First-principles data

Formula	Space group	Functional	Remark	Result	experiment
ScPt5Ga2	I4/mmm	SCAN+rVV10	-	density of states within about 0.2 eV of the Fermi energy 0.228 states/eV per atom	-
C8H7SbS2	P21	rVV10	-	cell volume per atom 13.3 Å3/atom	-
cadmium mercury selenide (Cd3HgSe4)	Pm-3m	MS-PBEl	-	cell volume per atom 23.4 Å3/atom	-
TiAu3 intermetallic	Pmmn	DFT (r2SCAN)	-	a 4.733 Å; unit-cell parameter b 5.907 Å; lattice constant c 4.845 Å; crystallographic density Dx 15.66 g/cc; average nearest-neighbor distance 2.794 Å	-
CO2	P42/mnm	HSE06+D3	doubtful: two programs disagree under rVV10	cell volume per atom 15.1 Å3/atom	CO2 (Pa-3): volume = 14.82 Å³/atom (150 K, diffraction)
SbB7P6As2	P3m1	hybrid DFT (HSE06)	-	density of states within about 0.4 eV of the Fermi energy 0.049 states/eV per atom	-
MgSc2SiSe6	R-3	hybrid DFT (HSE06)	-	cell volume per atom 22.7 Å3/atom	-
CN	F-43m	vdW-DF-cx	-	density of states within about 0.2 eV of the Fermi energy 0.600 states/eV per atom; average Fermi velocity 6.010 10⁵ m/s	-
ZrTiMo2Si2	Pmn21	hybrid DFT (HSE06)	-	formation energy from the elements -0.74 eV atom⁻¹	-
AgSb2S4	R-3m	SCAN+rVV10	-	density of states within about 0.2 eV of the Fermi energy 0.449 states/eV per atom	-
KLiTlBi intermetallic	R3m	PBEsol+D3(BJ)	doubtful: it relaxed to a cell whose proportions differ from the given one's by over 8%	elastic constant C44 13.16 GPa; Hill-averaged Poisson ratio 0.304; longitudinal wave velocity of the polycrystalline aggregate 2.323 km/s; polycrystalline transverse sound velocity 1.234 km/s; θD from elastic constants 132.3 K	-
WNi2Si3	R3m	hybrid DFT (HSE06)	-	computed band gap 0.00 eV	-